According to rVV10, Pd3TeS3Se2 (Cm) (on the lattice of Pt3TeS3Se2) (remark: without LO-TO splitting) has a highest zone-center phonon of 254 cm⁻¹. Experimentally, unstrained In2S3 (tetragonal defect spinel, I41/amd) has a highest zone-centre phonon of 367 cm⁻¹ (Raman scattering). At the HSE level, epsilon-In2S3 (under biaxial strain of +1% in the (10-10) plane) (remark: without LO-TO splitting) shows a highest zone-center phonon of 337 cm⁻¹. According to r²SCAN+D3(BJ), FrScTe2 (P63/mmc) (remark: without LO-TO splitting) has a highest zone-center phonon of 246 cm⁻¹. At the HSE level, Mo4Ti (R-3m) (lattice fixed to that of CrMo4) (remark: without LO-TO splitting) shows a highest zone-center phonon of 315 cm⁻¹.